Computed values

Compound & Space group & System & measured & Functional & Mean atomic volume [Å^3/atom] \\
\hline
Cd2HgZn2S5 & Cm & +0.5% uniaxial strain along [010] & - & DFT-PBE & 23.7 \\
In₃Ga₅TeSe₇ & Cm & under biaxial strain of +2.4% in the (100) plane & - & MACE-MPA-0+D3(BJ) (machine-learned potential) & 28.4 \\
PdNiGeSi & Pm & under biaxial strain of +4.5% in the (001) plane & - & DFT-r2SCAN & 14.7 \\
Sc₅InAlN₇ & Cm & - & - & DFT-r2SCAN & 11.2 \\
IrCuAl6 & P-6m2 & - & - & RPBE & 15.9 \\
Cu₂ZnHfSe₄ & I4̄ & uniaxial [001] strain of -2% & - & MACE-MPA-0 (machine-learned potential) & 23.6 \\
γ-ZnCl₂ & - & - & ZnCl2 (P21/c): volume = 25.10 Å³/atom (diffraction) & SevenNet-0+D3(BJ) (machine-learned potential) & 24.3 \\
BaCaTi₂O₆ & P4/mmm & - & - & DFT-PBE & 12.4 \\
Hf₂NbTiO₈ & I4̄2m & - & - & DFT-r2SCAN & 10.7 \\
Cu₂SSe & P3m1 & under biaxial strain of +2% in the (0001) plane & - & PET-OMat-S (machine-learned potential) & 19.2 \\
Sc₂InY₂N₅ & R3̄m & - & - & LAK & 13.3 \\
In₄Ga₃P₃Sb₄ & Cm & at 1.5 gigapascals & - & DFT-r2SCAN & 27.5 \\
Cd₃MgSe₃Te & P3m1 & - & - & PET-OMAD-S (machine-learned potential) & 29.3 \\
RuTiCN & P6₃mc & at 2 gigapascals & - & DFT-PBEsol & 10.0 \\
Ba₂ZrTiO₆ & Fm3̄m & at 15 gigapascals & - & SevenNet-l3i5 (machine-learned potential) & 13.1 \\
La₂ScAl₃O₉ & Cmmm & - & - & MACE-MPA-0 (machine-learned potential) & 10.6 \\
Pr₂Ni₁₂P₇ & P6̄ & - & - & DFT-PBE & 12.8 \\
B2 MgY & Pm-3m & - & volume = 27.20 Å³/atom (diffraction) & revPBE & 28.2 \\
Sr₂SCl₂ & Ibam & - & - & PBE+D3(BJ) & 32.1 \\
LaLuO3 & C2/m & -1% uniaxial strain along [100] & - & DFT-r2SCAN & 14.7 \\
SnMgSeTe & P3m1 & - & - & DFT-PBE & 34.6 \\
δ-WN & - & at 10 gigapascals & WN (P-6m2) at ambient pressure: volume = 10.23 Å³/atom (diffraction) & DFT-PBE & 10.1 \\
NbWMo₂Se₈ & P6̄m2 & uniaxial [11̄00] strain of +0.75% & - & rev-vdW-DF2 & 21.0 \\
ZnSnO₃ & C2/m & - & - & DFT-PBEsol & 12.3 \\